Simulation summary

Formula & Space group & Case & experiment & Functional & Calculated band gap [eV] \\
\hline
monoclinic TaO$_2$ (tantalum dioxide) & #14 & (010) face, film thickness 7.2 Å & TaO2 (P42/mnm): band gap = 0.3 eV (film, spectroscopic ellipsometry) & DFT-PBEsol & 0.4 \\